DFT results

| formula | symmetry | case | method | remark | WF [eV] | expt. |
|---|---|---|---|---|---|---|
| Nb₂ScSe₁₂Y | - | two-dimensional structure | DFT (PBEsol) | doubtful | 5.43 | - |
| 1T'-MoTe₂ | - | two-dimensional structure, layer count 1 | r2SCAN+rVV10 | - | 4.58 | MoTe2 (1T' (monoclinic), P21/m): work function = 4.5 eV (film, UPS) |
| AuCu3-type Sn₃Y | Pm-3m, No. 221 | (111) slab, slab thickness = 5.4 Å | WC | - | 3.98 | - |
| fcc Au | - | (111) slab, slab thickness = 7.1 Å | r2SCAN+D3(BJ) | - | 5.18 | work function = 5.31 eV (fcc, (111) face) |
| GaInSe₂ | - | Cd substituting for In (CdIn) in a sheet, substituted fraction x = 1/9 | DFT-LDA | doubtful | 5.93 | - |
| InLuNiZn | F-43m, No. 216 | (110) slab, slab thickness = 4.6 Å | DFT (PBEsol) | - | 3.83 | - |
| FeNi | C2/m, No. 12 | (001) slab, slab thickness = 8.5 Å | vdW-DF-C09 | - | 3.94 | - |
| Sc3In | - | (111) film, about 8 Å thick | DFT (PBEsol) | - | 3.81 | - |
| TiTaSi2 | Immm | (100) surface, 3.6 Å film | DFT (PBE) | - | 3.66 | - |
| AlGaSb₂ | Cm, No. 8 | (010) slab, slab thickness = 11.0 Å | DFT (PBEsol) | - | 4.40 | - |
| NaCl-type CrTe | - | (001) slab, slab thickness = 8.6 Å | BLYP | - | 3.52 | - |
| GeNiPdSi | Pmn2₁, No. 31 | (100) slab, slab thickness = 5.1 Å | AM05 | - | 4.37 | - |
| Ni | Fm-3m | (111) surface, 8.1 Å film | DFT (PBE) | - | 5.06 | work function = 5.2 eV ((111) face) |
| C₂NbSi | R3m, No. 160 | (11-20) slab, slab thickness = 4.8 Å | DFT (PBE) | - | 4.24 | - |
| CaCoFeP₂ | I-4m2, No. 119 | (100) slab, slab thickness = 7.6 Å | DFT-LDA | doubtful | 4.33 | - |
| Fe₂STe | - | two-dimensional structure | WC | doubtful | 4.88 | - |